First-principles data

| formula | symmetry | method | calculated band gap [eV] | experiment |
|---|---|---|---|---|
| Zn16Al15Ge2As15S16 | R3m | r2SCANh | 1.92 | - |
| strontium tantalum oxide Sr2Ta2O7 | Fd-3m | r2SCAN | 2.07 | Sr2Ta2O7 (Cmcm): band gap 4.6 eV (powder) |
| Mg2TlSn2As5 | C222 | r2SCAN+rVV10 | 0.43 | - |
| magnesium cadmium telluride Mg2CdTe3 | Cc | HSEsol | 2.64 | - |
| 2H-WTe2 | P63/mmc | HSE06 | 1.25 | WTe2 (6-layer polytype, Pmn21): band gap 0.03 eV (film, doped, 2 layers, 10 K, ARPES) |
| CsSc2PaS4 | R-3m | r2SCAN | 0.00 | - |
| K28H26O | Cm | GW (G0W0@r2SCAN) | 3.64 | - |
| Ca3IrN | Pnma | HSE06 | 0.26 | - |